Compound & Space group & Case & observed & Method & Remark & Highest zone-center phonon frequency [cm⁻¹] \\
\hline
beta-tin Si & I4₁/amd & uniaxial strain ε = +1.2% along [110] & unstrained Si (diamond cubic, Fd-3m): highest zone-centre phonon = 520 cm⁻¹ (single crystal, micro-Raman) & GFN1-xTB (tight binding) & without LO-TO splitting & 285 \\
SrInSn & P6₃/mmc & - & - & vdW-DF-C09 & without LO-TO splitting & 164 \\